crystal & symmetry & system & theory & remark & result & measured \\
\hline
AuAg & P4/nmm & - & GGA-PBEsol & - & D(E) averaged from about 0.2 eV below to about 0.2 eV above EF 0.281 states/eV per atom; total-energy difference E − E_P21/m 42.25 meV atom⁻¹ & - \\
Hf₃TaBi₂As₂ & P3m1 & with the lattice vectors of Hf₃ZrBi₂As₂ & GGA-PBEsol & - & D(E) averaged from about 0.2 eV below to about 0.2 eV above EF 0.381 states/eV per atom; VRH shear modulus G 51.80 GPa; E_Hill 133.6 GPa; elastic constant C11 147.4 GPa; elastic constant C12 78.47 GPa; elastic constant C13 85.13 GPa & - \\
MnSi & Pm-3m & - & LDA & - & D(E) averaged from about 0.2 eV below to about 0.2 eV above EF 0.907 states/eV per atom; average band velocity magnitude at EF 4.265 10⁵ m/s; VRH shear modulus G 119.9 GPa; E_Hill 310.5 GPa; elastic constant C11 375.9 GPa; elastic constant C12 189.9 GPa & - \\
famatinite-type Cu₃SbSe₄ & - & uniaxial [001] strain of -1% & OFR2 & - & D(E) averaged from about 0.2 eV below to about 0.2 eV above EF 0.321 states/eV per atom; strain energy 0.508 meV atom⁻¹; axial stress under uniaxial loading (tensile positive) -0.372 GPa & - \\
Ba₆InAu & I4/mmm & - & r²SCAN & - & D(E) averaged from about 0.2 eV below to about 0.2 eV above EF 0.964 states/eV per atom & - \\
infinite-layer NdNiO₂ & - & - & GGA-PBEsol & - & D(E) averaged from about 0.2 eV below to about 0.2 eV above EF 1.768 states/eV per atom; average band velocity magnitude at EF 0.913 10⁵ m/s; spin polarization near EF 86.23 %; largest local spin magnetic moment μ_spin 2.960 μB & - \\
Sr2Pd3O5 & Cmmm & at 15 GPa & optB88-vdW & doubtful & D(E) averaged from about 0.2 eV below to about 0.2 eV above EF 0.603 states/eV per atom & - \\
Sc₄BSb₂ & I4/mmm & biaxially strained by -1% in the (100) plane & GGA-PBEsol & - & D(E) averaged from about 0.2 eV below to about 0.2 eV above EF 0.671 states/eV per atom; strain energy 2.851 meV atom⁻¹; average in-plane stress (tensile positive) -2.154 GPa & - \\
β-NiAl & - & - & rSCAN & - & D(E) averaged from about 0.2 eV below to about 0.2 eV above EF 0.404 states/eV per atom; average band velocity magnitude at EF 7.511 10⁵ m/s & - \\
LaCuCoP₂ & I-4m2 & - & GGA-PBEsol & - & D(E) averaged from about 0.2 eV below to about 0.2 eV above EF 0.501 states/eV per atom & - \\
CaRuFeP2 & I-4m2 & - & GGA-PBEsol & - & D(E) averaged from about 0.2 eV below to about 0.2 eV above EF 0.376 states/eV per atom; VRH shear modulus G 90.92 GPa; E_Hill 217.3 GPa; elastic constant C11 295.3 GPa; elastic constant C12 106.2 GPa; elastic constant C13 57.74 GPa & - \\
BaCo2Ge & P63/mmc & - & LDA & - & D(E) averaged from about 0.2 eV below to about 0.2 eV above EF 1.258 states/eV per atom; spin polarization near EF -51.41 %; largest local spin magnetic moment μ_spin 0.636 μB & - \\
Au₃BiO₆ & Cmmm & - & revTPSS & - & D(E) averaged from about 0.2 eV below to about 0.2 eV above EF 0.489 states/eV per atom & - \\
Ba₂Zn₇In & P-4m2 & - & r²SCAN & - & D(E) averaged from about 0.2 eV below to about 0.2 eV above EF 0.604 states/eV per atom & - \\
Ba2Mg4GaSn3 & P-4m2 & +1.5% uniaxial strain along [001], other dimensions held & optB88-vdW & - & D(E) averaged from about 0.2 eV below to about 0.2 eV above EF 0.371 states/eV per atom & - \\
Np & Im-3m & - & GGA-PBEsol & - & D(E) averaged from about 0.2 eV below to about 0.2 eV above EF 3.320 states/eV per atom; average band velocity magnitude at EF 2.951 10⁵ m/s; VRH shear modulus G 21.51 GPa; E_Hill 62.34 GPa; total-energy difference E − E_Pnma 447.9 meV atom⁻¹; ν_VRH 0.449 & Np (Pnma): shear modulus = 82 GPa (polycrystal, 298 K, From ultrasonic shear speed), Young's modulus = 200 GPa (polycrystal, 298 K, From ultrasonic longitudinal and shear speeds), Poisson's ratio = 0.22 (polycrystal, 298 K, From ultrasonic longitudinal and shear speeds) \\
CoNiGe₂Si₂ & R3m & - & vdW-DF2 & - & D(E) averaged from about 0.2 eV below to about 0.2 eV above EF 0.252 states/eV per atom & - \\
V2TaGe6 & C222 & - & r2SCAN+SOC & - & D(E) averaged from about 0.2 eV below to about 0.2 eV above EF 0.470 states/eV per atom & - \\
TaWIr₆ & P-6m2 & - & r²SCAN & - & D(E) averaged from about 0.2 eV below to about 0.2 eV above EF 0.453 states/eV per atom & - \\
Mg₂CdTe₃ & I4/mmm & - & r²SCAN & - & D(E) averaged from about 0.2 eV below to about 0.2 eV above EF 0.084 states/eV per atom & - \\
ZrTiSe₄ & P2/m & biaxially strained by -3% in the (001) plane & HSE06+D3(BJ) & - & D(E) averaged from about 0.2 eV below to about 0.2 eV above EF 0.091 states/eV per atom; strain energy 14.15 meV atom⁻¹; average in-plane stress (tensile positive) -3.608 GPa & - \\
MgCuSTe & P4/mmm & at 1.5 GPa & AM05 & - & D(E) averaged from about 0.2 eV below to about 0.2 eV above EF 0.406 states/eV per atom; average band velocity magnitude at EF 5.429 10⁵ m/s & - \\
TiPtAu & I4mm & - & mTASK & - & D(E) averaged from about 0.2 eV below to about 0.2 eV above EF 0.367 states/eV per atom; average band velocity magnitude at EF 5.132 10⁵ m/s & - \\
SrLaZn₂Si₂ & P-3m1 & under biaxial strain of +2.25% in the (0001) plane, other dimensions fixed & HSE & - & D(E) averaged from about 0.2 eV below to about 0.2 eV above EF 0.319 states/eV per atom & - \\
UCuAs₂ & P4/nmm & under biaxial strain of +1.5% in the (001) plane, other dimensions fixed & HSE & - & D(E) averaged from about 0.2 eV below to about 0.2 eV above EF 0.268 states/eV per atom; spin polarization near EF 37.26 % & - \\
NbCrMo₄ & Cmmm & - & HSE & - & D(E) averaged from about 0.2 eV below to about 0.2 eV above EF 0.449 states/eV per atom; VRH shear modulus G 118.6 GPa; E_Hill 309.4 GPa; ν_VRH 0.304; speed of sound (longitudinal, polycrystalline) 6.590 km/s; transverse wave speed cT in a polycrystalline solid 3.498 km/s & - \\
CaHgAs & P63mc & on the lattice of CaAuAs & LDA & - & D(E) averaged from about 0.2 eV below to about 0.2 eV above EF 0.347 states/eV per atom & - \\
Ta₅Nb₃ & P4/mmm & - & SCAN & - & D(E) averaged from about 0.2 eV below to about 0.2 eV above EF 1.445 states/eV per atom & - \\
ZrNi2Cu3 & P6/mmm & - & HSE & doubtful: the average over energy may be far from the value at the Fermi level itself, and can even change the other way & D(E) averaged from about 0.2 eV below to about 0.2 eV above EF 0.306 states/eV per atom & - \\
Zn₂Fe₃Ge & R-3m & magnetic configuration: parallel & LDA & - & D(E) averaged from about 0.2 eV below to about 0.2 eV above EF 0.845 states/eV per atom; spin polarization near EF -56.82 %; largest local spin magnetic moment μ_spin 1.903 μB & - \\
PbHgTe₂ & C2/m & - & GGA-PBEsol & - & D(E) averaged from about 0.2 eV below to about 0.2 eV above EF 0.325 states/eV per atom & - \\
CaHgZnSi₂ & I-4m2 & - & LDA & - & D(E) averaged from about 0.2 eV below to about 0.2 eV above EF 0.180 states/eV per atom & - \\